Pt$_2$Bi$_3$Sb (R$\bar{3}$, rhombohedral); r²SCAN+rVV10; magnetic moment per atom: 0.00 μB per atom
ZrAsS(100) surface (P4/nmm, tetragonal); r²SCAN+rVV10; specific surface energy: 0.87 J/m²
Zn(NH2)2 (I-42d); r2SCAN meta-GGA; magnetic moment per atom: 0.00 μB per atom
ScOI (R-3m); r²SCAN+rVV10; formation enthalpy: -2.74 eV per atom
ErCr$_4$Al$_8$ (I4/mmm, tetragonal); r2SCAN meta-GGA; formation enthalpy: -0.30 eV per atom
SrIr$_2$B$_2$(001) surface (I4/mmm, tetragonal); DFT (PBE); work function φ: 2.20 eV
La$_3$Si$_5$/Si (doping 3 × 10²⁰ cm⁻³); our DFT code (PBE); n-type Schottky barrier height: 0.238 eV; ideal work of separation: 2.77 J/m²; penetration of E$_F$ into the bands of the slab: 0.00 eV; log₁₀ of the contact resistivity for p-type doping: -8.78 Ω cm²
zinc-blende MgSe; r²SCAN+rVV10; formation enthalpy: -1.45 eV per atom; vs lab value: MgSe (phase not stated): formation enthalpy = -65.2 kcal/mol (298 K)
Ba–O in 5 nm of Ga17In19N36; VASP (HSE06 on PBE+U geometries); defect level (VBM = 0): 0.6745 eV; nonradiative electron capture barrier: 0.0922 eV
ilmenite CdSnO$_3$; HSE06 hybrid DFT; calculated minimum vertical gap between the valence and conduction bands: 2.92 eV; vs lab value: band gap = 3.07 eV (ilmenite)
Ti9Al5N5 (P3m1); r²SCAN+rVV10; magnetic moment per atom: 0.00 μB per atom
Lu$_2$Cu$_7$ (C2/m, monoclinic); r2SCAN meta-GGA; formation enthalpy: -0.22 eV per atom
TlEr3(C2O4)2(HPO3)4·8H2O (P1); HSE06 hybrid DFT (remark: 4f levels left out); calculated band gap including spin-orbit coupling: 4.37 eV
LaPtAgSn$_2$ (P4/nmm, tetragonal); r2SCAN meta-GGA; V/N: 23.6 Å³ per atom
LiCuO$_2$(110) surface (Cmme, orthorhombic); r²SCAN+rVV10; IP: 6.09 eV
dissolved hydrogen in tungsten containing 10 parts per million titanium at 295 °C; DFT (PBE); E$_b$ of the trap: 0.322 eV
Li$_2$Ca$_2$O$_3$ (Immm, orthorhombic); r2SCAN meta-GGA; formation enthalpy: -2.38 eV per atom
InP with 1.1×10¹⁵ cm⁻³ Zn at +0.51% strain; effective-mass theory with HSE06 parameters and dopant level (remark: the next with an even envelope); separation from the next energy level: 24.5 meV
Li$_2$TeO$_4$ (P2/c, monoclinic); r2SCAN meta-GGA; V/N: 10.7 Å³ per atom; vs lab value: Li2TeO4 (P4122): volume = 10.82 Å³/atom (diffraction)
Cs$_2$YbI$_2$Br$_2$ (I4/mmm, tetragonal); r²SCAN+rVV10; V/N: 43.1 Å³ per atom
PoOBr$_2$(102) surface (P2$_1$/m, monoclinic); r²SCAN+rVV10; specific surface energy: 0.20 J/m²
Mg$_3$Hf$_3$Pd$_2$ (P4/mmm, tetragonal); DFT (PBEsol); V/N: 19.1 Å³ per atom
Ra$_2$Pt$_2$SiP(100) surface (P2$_1$, monoclinic); r2SCAN meta-GGA; specific surface energy: 0.47 J/m²
EuAlSiH (P3m1, trigonal); the Hubbard-I limit (on PBEsol, with multiplets scaled to measurement); f-ion valence in the Hubbard-I approximation: 2
CsRbPtGe (Ama2, orthorhombic); r²SCAN+rVV10; formation enthalpy: -0.24 eV per atom
Nb$_{10}$Ni$_2$Sn$_6$O (P$\bar{6}$2m, hexagonal), ISPIN = 1; r2SCAN meta-GGA; V/N: 17.8 Å³ per atom
Li$_4$TeI$_2$ (R$\bar{3}$m, rhombohedral); r²SCAN+rVV10; crystal density: 3.47 g/cm^3; formation energy with respect to competing phases: 17 meV per atom; cohesive energy: 2.97 eV per atom
Mn$_3$Fe$_6$Ga$_3$Ge$_2$ (Pmmm, orthorhombic); r2SCAN meta-GGA; formation enthalpy: -0.12 eV per atom
La2Ac (P6/mmm), (11-20) surface; DFT (PBE); specific surface energy: 0.74 J/m²
GaN: GaN with 1 C and 1 O added, and 1 N removed, in charge state +2, structure c45c6a; our DFT code (PBEsol); energy referenced to the starting point: -1.30 eV
DyGa3 (Pm-3m); r2SCAN meta-GGA (remark: 4f moments left out); magnetic moment per atom: 0.00 μB per atom
rock-salt CoO (Fm$\bar{3}$m, cubic); r²SCAN+U; magnetic moment per atom: 0.00 μB per atom